WAu₃ intermetallic (Pmmn), +1.5% uniaxial strain along [010] / DFT-r2SCAN / atomic volume: 17 Å3/atom
Cd₆SSe₃Te₂ (P3m1) / DFT-r2SCAN / atomic volume: 24 Å3/atom
SrPb₃Po₄ (Pm3̄m) / DFT-r2SCAN / atomic volume: 38 Å3/atom
Sc₂Ti₃N₄ (scandium titanium nitride) (P3̄m1) / DFT (LDA) / atomic volume: 11 Å3/atom
PbSi3C2Ge2 (Cm), at 1.5 GPa / DFT (LDA) / atomic volume: 17 Å3/atom
VCoGe (vanadium cobalt germanide) (Pnma), -1.6% biaxial strain in the (001) plane / DFT-PBEsol / atomic volume: 12 Å3/atom
Hf₂NbB₆ (hafnium niobium boride) (P6/mmm) / DFT-r2SCAN / atomic volume: 10 Å3/atom
HfPd₄Al₃ intermetallic (R3̄m) / DFT-PBEsol / atomic volume: 15 Å3/atom
Ba₂Mg₂Sb₃ (barium magnesium antimonide) (C2/m), -0.5% uniaxial strain along [001] / DFT-r2SCAN / atomic volume: 34 Å3/atom
Zr₃IrCoNiAl₃ (P6̄) / mBEEF / atomic volume: 16 Å3/atom
V₅Se₂S₂ (C2/m) / DFT-HSE06 / atomic volume: 14 Å3/atom
Ti₄CN₃ (Cmmm), +0.8% uniaxial strain along [010] / PET-OMAD-S (machine-learned potential) / atomic volume: 9 Å3/atom
SiO₂ (silicon dioxide) (P6₃22), -1.6% uniaxial strain along [11-20] / SevenNet-l3i5 (machine-learned potential) / atomic volume: 16 Å3/atom [experimental value: unstrained SiO2 (P3221): volume 12.56 Å³/atom (diffraction)]
rocksalt tantalum monocarbide (Fm3̄m), -3.6% biaxial strain in the (111) plane / PET-OMat-S (machine-learned potential) / atomic volume: 11 Å3/atom [experimental value: unstrained TaC (Fm-3m): volume 11.04 Å³/atom (diffraction)]
Zn₃SnSi₂O₈ (C2/m) / DFT-PBEsol / atomic volume: 13 Å3/atom
Fe₂N (diiron nitride) (P3̄m1) / PET-OMat-S (machine-learned potential) / atomic volume: 10 Å3/atom [experimental value: Fe2N (P-31m): volume 9.75 Å³/atom (diffraction)]
MoNbCo2Si4 (P-4m2) / DFT-r2SCAN / atomic volume: 13 Å3/atom
Mn₈CoNi₃Al₄ intermetallic (P4̄3m), +1.6% uniaxial strain along [110] / DFT-PBEsol (remark: doubtful) / atomic volume: 12 Å3/atom
Ag2In2S3Te (C2) / AM05 / atomic volume: 26 Å3/atom
Na₂ZnSnSe₄ (sodium zinc tin selenide) (I4̄2m) / DFT-PBEsol / atomic volume: 23 Å3/atom
Sr₄MgZnSb₄ (strontium magnesium zinc antimonide) (Cm), +1.5% biaxial strain in the (001) plane / DFT-r2SCAN / atomic volume: 34 Å3/atom
CsCdCoH6 (P312), at 6 GPa / DFT-r2SCAN / atomic volume: 12 Å3/atom
Zr₂CrAg intermetallic (P4/mmm) / vdW-DF3-opt2 / atomic volume: 18 Å3/atom
Zr3Ir2PdAl3 (P-62m) / PET-OMat-S (machine-learned potential) / atomic volume: 18 Å3/atom
C₁₀H₂₄N₂O₄ (C2/m) / rVV10 / atomic volume: 8 Å3/atom [experimental value: volume 9.15 Å³/atom (298 K, diffraction)]
MoIrCu2Al2 (Fmm2) / PET-OMat-S (machine-learned potential) / atomic volume: 14 Å3/atom
MgPt₅Al₄ intermetallic (P4/mmm) / DFT-r2SCAN / atomic volume: 15 Å3/atom
Co3Si (Cmcm) / DFT-PBEsol / atomic volume: 10 Å3/atom
Rh₈Ag intermetallic (I4/mmm) / DFT-PBEsol / atomic volume: 14 Å3/atom
Fe2PtMn2Ni2 (C2/m) / DFT-PBEsol / atomic volume: 12 Å3/atom
Cu2CdSnTe4 (I-42m), +3% uniaxial strain along [100] / SOGGA / atomic volume: 29 Å3/atom
In₄Ga₃P₃As₄ (R3m), at 4.5 GPa / SevenNet-0 (machine-learned potential) / atomic volume: 24 Å3/atom